Computed values

* Mn3PtPdNi7 in #47, pressurized to 1.5 GPa: PET-OMat-S (machine-learned potential) V/N 12 Å3/atom
* HfTiGe2O8 in I-4, +1.6% biaxial strain in the (001) plane: rSCAN computed smallest direct gap 2.821 eV
* EuSe2 (europium diselenide) in #139: MACE-MPA-0 (machine-learned potential) lowest optical phonon frequency at Γ (imaginary shown as negative) 41.68 cm-1
* NaCd2InS4 in Fmm2: hybrid DFT (HSE06) median optical transition energy 6.864 eV
* TaNb2W4Ti in #166: DFT-PBEsol density of states within about 0.2 eV of the Fermi energy 0.870 states/eV per atom, Voigt–Reuss–Hill shear modulus 79.20 GPa, E_VRH 214.1 GPa, c11 341.2 GPa, c12 191.8 GPa, c13 191.0 GPa
* Ga2TaSbO8 in #65, pressurized to 12 GPa: MACE-MPA-0 (machine-learned potential) V/N 11 Å3/atom
* V8Ag in #139: DFT (r2SCAN) density of states within about 0.2 eV of the Fermi energy 1.031 states/eV per atom
* CaPdSn2 in #63: rev-vdW-DF2 computed bandgap energy 0.0 eV
* HCl (hydrogen chloride) in #62, pressurized to 6 GPa: rev-vdW-DF2 V/N 13 Å3/atom [measured: HCl (Cmc21) at ambient pressure: volume = 19.77 Å³/atom (diffraction)]
* LaCuZnGe2 in #119: PET-OMat-S (machine-learned potential) (remark: without LO-TO splitting) highest-frequency Γ mode without LO–TO splitting 226 cm-1
* CaCu6As2 in P4/mmm, +2.25% shear strain between [110] and [001]: SCAN+rVV10 density of states within about 0.2 eV of the Fermi energy 0.305 states/eV per atom
* Ba2GaO3Br in #129, pressurized to 9 GPa: DFT-PBEsol V/N 16 Å3/atom
* SrLiBi in #187: hybrid DFT (HSE06) formation energy -0.9 eV per atom
* Ce2Pt4ZnAl3 in P-4m2: DFT (r2SCAN) magnetic moment per atom 0.2 μB per atom
* TlSe-type InGaSe2 in #140, +2.4% biaxial strain parallel to (001): DFT (r2SCAN) strain perpendicular to the (001) plane -0.837 %
* CeCoNiAs2 in #129, uniaxially strained by -1.2% along [110]: DFT (r2SCAN) mean transverse strain ε_trans 0.407 %
* Ba3Ag2Bi4 in #12, cell parameters taken from Ba3Ag2Sb4: PET-MAD-S 1.6 (machine-learned potential) (remark: doubtful: a control may not isolate what it is meant to, or may not be quite as described) bulk modulus B0 27 GPa
* UZr2O6 in C2/m: DFT (r2SCAN) largest local magnetic moment (spin contribution) 1.996 Bohr magnetons
* LiMnI4 in P2/m: DFT (LDA) density of states within about 0.2 eV of the Fermi energy 0.337 states/eV per atom, spin polarization near EF 97.45 %, largest local magnetic moment (spin contribution) 3.699 Bohr magnetons
* Hf2Rh2GaAl in #187: hybrid DFT (HSE06) computed bandgap energy 0.0 eV
* Co2PtNi3 in P3m1: DFT-PBEsol a-axis lattice constant 2.554 Å, cell length c 12.17 Å, theoretical density 11.81 g/cc, average nearest-neighbor distance 2.459 Å, shortest Pt–X distance (X in the first shell) 2.554 Å, longest Pt bond length in the first coordination shell 2.639 Å
* La2HfRh4Ge3 in #115, +2% (100) biaxial strain, out-of-plane dimension fixed: r2SCAN-L density of states within about 0.2 eV of the Fermi energy 0.555 states/eV per atom
* InAl2Sb3 in #44, sheared by +2.25% between the [010] and [100] axes: PBE0@PBE computed smallest direct gap 1.952 eV
* Ti3Co4 in #139: DFT-PBEsol lowest optical phonon frequency at Γ (imaginary shown as negative) 102.7 cm-1